Calculated properties

According to PBEsol, InScN2 [Cmmm, #65] (SL with (m, n) = (1, 1)) has an optical absorption threshold at 10 per micron of 3.044 eV, a reflectivity R(λ = 589 nm) of 23.96 %, a real part of the complex refractive index at 589 nm of 2.917, an extinction coefficient k at 589 nm of 0.035, a real part of the complex refractive index at 193 nm of 1.855 and an extinction coefficient k at 193 nm of 2.113.

According to OFR2, Co4PdPtNi6 [P3m1] (1 + 1 superlattice) has a density of states within about 0.4 eV of the Fermi energy of 1.180 states/eV per atom, a spin polarization near the Fermi level of -69.42 % and a largest local magnetic moment (spin contribution) of 1.837 μ_B.

At the r²SCAN level, RuFeN4 [P2/m, #10] (SL with (m, n) = (1, 1)) shows an average distance from Ru to its 6 nearest neighbors of 2.056 Å and an average distance from Fe to its 6 nearest neighbors of 1.992 Å.

According to r²SCAN, Ti2AlO [P63/mmc] has a volume of 12.8 Å3/atom.

According to r2SCAN+rVV10, WPtSe4 [R-3m, #166] (SL with (m, n) = (1, 1)) has a crystal density of 8.695 g/cm3, a ⟨d_NN⟩ of 2.529 Å, a lattice constant a of 3.540 Å, a c-axis lattice parameter of 36.68 Å, an average distance from Pt to its 6 nearest neighbors of 2.485 Å and an average distance from W to its 6 nearest neighbors of 2.574 Å.

According to r²SCAN, SnZnTe2 [R-3m, #166] (SL with (m, n) = (1, 1)) has a volume of 27.5 Å3/atom.

According to HISS+SOC, Cr2WReTa4 [Pmm2, #25] has a density of states within about 0.4 eV of the Fermi energy of 0.467 states/eV per atom.

According to PBEsol, tin(IV) selenide [I-42d, #122] has a median optical transition energy of 4.016 eV.

According to r²SCAN, CoIr2PdSi4 [Pm] has a crystal density of 10.01 g/cm3, a ⟨d_NN⟩ of 2.346 Å, a lattice constant a of 5.408 Å, a lattice constant b of 3.321 Å, a c-axis lattice parameter of 6.116 Å and a β angle of the conventional unit cell of 90.55 deg.

According to WC, ZnHf2N [R-3m, #166] has a density of states within about 0.4 eV of the Fermi energy of 0.416 states/eV per atom.

At the BLYP level, MgCd3Se2S2 [R3m, #160] (SL with (m, n) = (4, 4)) (remark: doubtful: it includes the strain energy of another functional's geometry) shows a formation energy from the elements of -0.92 eV atom⁻¹.

At the LDA (VWN) level, V5Pt [Cmmm] shows a calculated energy gap of 0.00 eV.

At the LAK level, niobium monoarsenide [I41md, #109] shows a volume of 18.3 Å3/atom. In the lab, it shows a volume of 17.39 Å³/atom (diffraction).

According to rev-vdW-DF2, Sn4SSe3 [Pm, #6] has a volume of 26.7 Å3/atom.

According to HSE06+BSE, hexagonal gadolinium(III) oxide [P-3m1, #164] (remark: doubtful) has a ground-state direct-exciton binding energy of 0.780 eV and a 589 nm refractive index with excitonic contributions included of 2.093. Measurements on Gd2O3 (cubic, Ia-3) find a refractive index of 1.96 (single crystal, at 589 nm, 298 K).

According to MACE-MPA-0 (machine-learned potential), CoCeSiH [P4/nmm, #129] has a G_Hill of 58.61 GPa, a VRH-averaged elastic modulus E of 145.8 GPa, a C11 of 203.2 GPa, a C12 of 49.31 GPa, a C13 of 66.48 GPa and a C33 of 109.6 GPa.

At the rev-vdW-DF2+SOC level, Ni3Co3Ir4 [P4/mmm, #123] (SL with (m, n) = (1, 1)) (remark: doubtful) shows a magnetic moment per atom of 0.44 μB per atom.

At the PBEsol level, In8TeSeS2 [Pmm2, #25] (SL with (m, n) = (2, 2)) (remark: doubtful) shows a density of states within about 0.4 eV of the Fermi energy of 0.300 states/eV per atom.

According to r²SCAN, Al2PtPdLaAg [P2/c, #13] (SL with (m, n) = (2, 2)) has a formation energy from the elements of -0.83 eV atom⁻¹.

According to PBEsol, CuSrBaO3 [Pmmm, #47] (SL with (m, n) = (1, 1)) has a formation energy from the elements of -2.08 eV atom⁻¹.

At the r²SCAN level, Zn2GdGe2 [I4/mmm, #139] (remark: doubtful: it includes the strain energy of another functional's geometry) shows a formation energy from the elements of -0.39 eV atom⁻¹.

According to PBEsol, germanium oxide [I41/amd, #141] has a highest Gamma-point phonon wavenumber of the calculated cell of 797.1 cm⁻¹.

According to r²SCAN, Ga2Co2Sc [I4/mmm, #139] has a formation energy from the elements of -0.28 eV atom⁻¹.

According to AM05, Nb3Ti3Si2 [Pmm2, #25] (SL with (m, n) = (1, 1)) has a formation energy from the elements of -0.39 eV atom⁻¹.